Calculations on intermetallic IrSn₄ (Ccce, orthorhombic) (+0.75% (001) biaxial strain) with DFT (PBEsol) yield a volume of 23 A^3/atom. In experiments on unstrained IrSn4 (I41/acd), the volume is 22.66 Å³/atom (diffraction).
With rev-vdW-DF2, we obtain for intermetallic Ag₂CoAl (P4/mmm, tetragonal) (under 6 GPa) a mean carrier speed at the Fermi energy of 3.156 10⁵ m/s.
With DFT (PBE), we obtain for HfZr₃O₈ (hafnium zirconium oxide) (P4̄m2, tetragonal) (-1.5% (001) biaxial strain) an effective mass of electrons of 0.92 m_e.
Calculations on CdHgSeTe (R3m, rhombohedral) (+1% (0001) biaxial strain) with PET-MAD-S 1.6 (machine-learned potential) yield a lowest q = 0 optical phonon frequency ν_opt (minus sign if imaginary) of 25.57 1/cm.
Calculations on Eu₃CoO₄ (europium cobalt oxide) (Pm3̄m, cubic) with hybrid DFT (HSE06) yield a magnetic moment of 2.8 Bohr magnetons per atom.
Calculations on B2 CsI (-3.6% (110) biaxial strain) with DFT (PBEsol) yield a static dielectric constant of 7. In the lab, unstrained CsI (Pm-3m) shows a static permittivity of 6.59.
Calculations on BN (P63/mmc) (+2% biaxial strain in the (0001) plane, other dimensions held) with GFN1-xTB (tight binding) yield a lowest q = 0 optical phonon frequency ν_opt (minus sign if imaginary) of 20.10 1/cm.
Calculations on PbHg₃Se₂Te₂ (R3m, rhombohedral) with DFT (PBE) yield a mean density of states in a window of roughly ±0.2 eV centred on EF of 0.385 states/eV per atom.